Simulation summary

monoclinic C7GeSi8 (Pm, #6), +0.75% uniaxial strain along [010]; PET-OMAD-S (machine-learned potential); average volume per atom: 11.4 Å³/atom
orthorhombic S4WZr (P2221, #17); PBE; average volume per atom: 27.5 Å³/atom
Ge3C (P3m1); PET-OMAD-S (machine-learned potential); average volume per atom: 16.8 Å³/atom
hexagonal In2SSe (P-6m2, #187); PBE+D3(BJ); average volume per atom: 27.8 Å³/atom
hexagonal CsGe3O9V (P-6c2, #188); PBE+U; average volume per atom: 15.8 Å³/atom
monoclinic O5SnW (Pm, #6), at 5 GPa; PET-OMat-S (machine-learned potential); average volume per atom: 13.5 Å³/atom
hexagonal N5Nb4Ta (P-6m2, #187); PET-OMat-S (machine-learned potential); average volume per atom: 11.1 Å³/atom
tetragonal GaInN2 (P-4m2, #115); r²SCAN+D4; average volume per atom: 13.2 Å³/atom
ZrSnSe4 (P2/m), +1.5% biaxial strain in the (100) plane; PBE+D3(BJ); average volume per atom: 25.6 Å³/atom
trigonal CN2Nb2Ta (P3m1, #156), +1.5% biaxial strain in the (0001) plane; MACE-MPA-0 (machine-learned potential); average volume per atom: 11.4 Å³/atom
rhombohedral antimony (R-3m, #166); PBE; average volume per atom: 31.9 Å³/atom; vs lab value: volume = 30.14 Å³/atom (diffraction)
tetragonal CoFe9Pd2 (P4/mmm, #123), +0.75% biaxial strain in the (001) plane; EAM (force field); average volume per atom: 12.1 Å³/atom
rock-salt lead telluride (Fm-3m, #225); LDA; average volume per atom: 32.4 Å³/atom; vs lab value: volume = 33.36 Å³/atom (120 K, diffraction)
InGaAlP3 (P3m1), -1.5% uniaxial strain along [1-100]; GFN1-xTB (tight binding); average volume per atom: 23.0 Å³/atom
alpha-quartz silica, +1.5% biaxial strain in the (0001) plane; PET-OMat-S (machine-learned potential); average volume per atom: 13.6 Å³/atom; vs lab value: unstrained SiO2 (P3221): volume = 12.55 Å³/atom (diffraction)
trigonal Ge3Si2Sn3 (P3m1, #156), at 6 GPa; PBE; average volume per atom: 24.7 Å³/atom
stannite-type copper zinc germanium selenide; r2SCAN; average volume per atom: 21.8 Å³/atom; vs lab value: volume = 21.73 Å³/atom (diffraction)
rock-salt NaBr (Fm-3m), +1.2% biaxial strain in the (001) plane; PBE+D3(BJ); average volume per atom: 26.2 Å³/atom; vs lab value: unstrained NaBr (Fm-3m): volume = 26.65 Å³/atom (305 K, diffraction)
tetragonal sodium monophosphide (NaP) (P4/mmm, #123); MACE-MPA-0 (machine-learned potential); average volume per atom: 18.4 Å³/atom; vs lab value: NaP (P212121): volume = 21.60 Å³/atom (diffraction)
tetragonal BaMnPb2 (I4/mmm, #139); MACE-MPA-0 (machine-learned potential); average volume per atom: 33.7 Å³/atom
MnFe3 (P2/m); MEAM (force field); average volume per atom: 11.9 Å³/atom
monoclinic STeZn2 (Cm, #8); LDA; average volume per atom: 22.7 Å³/atom
trigonal Hg3SeTe2 (P3m1, #156); r²SCAN+rVV10; average volume per atom: 33.0 Å³/atom
rhombohedral As3Ga2In3P2 (R3m, #160); GFN1-xTB (tight binding); average volume per atom: 25.3 Å³/atom